First-principles data

We ran PET-OMAD-S (machine-learned potential) on trigonal ScIn$_{3}$Al$_{2}$N$_{6}$ [P3m1, #156] (+3% uniaxial strain along [0001]) and found that its strain-induced change in total energy is 8.179 meV/atom and its uniaxial stress (tension positive) is 6.547 GPa.
When wurtzite MgTe [P63mc] is calculated with DFT (PBEsol), the atomic volume is 33.4 Å³ per atom. Experimentally, MgTe (P63mc) has a volume of 32.42 Å³/atom (diffraction).
When C14 Laves phase TiFe2 [P63/mmc] (-1.6% biaxial strain in the (0001) plane) is calculated with RPBE (remark: doubtful), the electronic density of states near the Fermi level (within about 0.4 eV) is 1.075 states/eV per atom, the spin polarization near the Fermi level is -9.30 %, the highest spin moment of any atom is 1.832 Bohr magnetons, the strain-induced change in total energy is 6.722 meV/atom and the mean in-plane stress (negative in compression) is -4.867 GPa. When TiFe2 (P63/mmc) is measured, the ordered moment is 1.4 μB (for Fe, the largest, on the 6h site, at 4 K).
When SeS [P1] (P1 order with 33% unlike pairs) is calculated with r²SCAN+D3(BJ) (remark: doubtful: it includes the strain energy of another functional's geometry), the ΔH$_{f}$ is -0.01 eV per atom.
We ran r2SCAN meta-GGA on orthorhombic Nb$_{3}$WO$_{8}$ [Cmmm, #65] (+2% biaxial strain in the (010) plane) and found that its theoretical energy gap is 0.00 eV.
When orthorhombic Fe$_{9}$PtPd$_{2}$ [Cmmm, #65] (+1.8% shear strain between [100] and [010]) is calculated with DFT-LDA, the theoretical energy gap is 0.00 eV.
When trigonal ordered SnS$_{0.5}$Se$_{0.5}$ [P3m1, #156] is calculated with DFT (PBEsol), the lowest ω$_{opt}$(Γ) (< 0 if imaginary) is 45.90 cm^-1.
When orthorhombic ordered MoS$_{1.5}$Te$_{0.5}$ [Imm2, #44] is calculated with DFT-LDA (remark: doubtful: it includes the strain energy of another functional's geometry), the ΔH$_{f}$ is -0.98 eV per atom.
We ran PBE+U on trigonal Li$_{14}$Mn$_{2}$O$_{9}$ [P-3, #147] and found that its ΔH$_{f}$ is -2.04 eV per atom.
We ran r2SCAN meta-GGA on tetragonal La$_{2}$FeScO$_{6}$ [P4/mmm, #123] (at 20 GPa) and found that its theoretical energy gap is 0.00 eV.
We ran PW91 on orthorhombic W$_{2}$MoO$_{9}$ [Cmmm, #65] (-0.8% biaxial strain in the (001) plane) and found that its strain-induced change in total energy is 2.731 meV/atom and its mean in-plane stress (negative in compression) is -3.640 GPa.
We ran PBE+U on rhombohedral Ba$_{3}$PdMnO$_{6}$ [R-3c, #167] and found that its lattice constant a is 10.21 Å and its unit-cell parameter c is 11.60 Å.